DFT results

DFT (r2SCAN) predicts that VWB (Pnma) has a bulk modulus of 307 GPa. r²SCAN+rVV10 gives NiRh2Sb3 (P63/mcm) a net moment of 0.00 μB/atom. DFT-PBEsol gives CaLaN2Ni (I4mm) a density of 5.56 g/cm³, an energy above competing phases of 65 meV/atom and a states at Fermi level of 0.65 per eV per atom. RPBE gives CaO4S (P-6) (compare: structure) a volume in RPBE of 13.46 Å³ per atom and a formation energy in RPBE of -1.499 eV per atom. Measurements on CaO4S (Cmcm) find a volume of 12.72 Å³/atom (diffraction). Measurements on CaO4S (insoluble form, Cmcm) find a formation enthalpy of -1434.1 kJ/mol, or -2.4773 eV/atom (298 K). r²SCAN+U+rVV10 gives Bi2Ni2O5 (I4/mmm) a density of 8.30 g/cm³, an energy above competing phases of 325 meV/atom and a states at Fermi level of 0.01 per eV per atom. DFT (r2SCAN) gives MgN6NiTi4 (C2/m) a density of 4.87 g/cm³, an energy above competing phases of 58 meV/atom, a cohesive energy of 5.94 eV/atom and a states at Fermi level of 0.24 per eV per atom. DFT (r2SCAN) gives Au2ISb (C2/m) a net moment of 0.00 μB/atom. r²SCAN+U gives CoO (Ama2) a shear modulus of 68 GPa and a Young's modulus of 181 GPa. In the lab, CoO (Fm-3m) shows a Young's modulus of 191 GPa (polycrystal, 298 K). In the lab, CoO (cubic, Fm-3m) shows a shear modulus of 70 GPa (293 K, polycrystal average from single-crystal data). r²SCAN+U gives CuMgO2 (P4/mmm) a volume of 10.0 Å³/atom. DFT (r2SCAN) gives AsCCr3 (Cmcm) a bulk modulus of 111 GPa. DFT (r2SCAN) gives the (100) surface of cubic CsGeI3 (Pm-3m) (remark: perhaps lowered by a distortion) a surface energy of 0.10 J/m2. DFT (r2SCAN) predicts that the (110) surface of half-Heusler AsIrTi has an ionization energy of 4.26 eV. DFT (r2SCAN) predicts that CuNiRuZn3 (Amm2) has a volume of 12.5 Å³/atom. r²SCAN+U+rVV10 predicts that Br2Co2O5Sr3 (Imm2) has a bulk modulus of 54 GPa. DFT (r2SCAN) gives Ga2LiNi (Fm-3m) a volume of 12.4 Å³/atom. DFT (r2SCAN) gives CrFe4Mn3Ti3Zr (R3m) a computed band gap of 0.00 eV.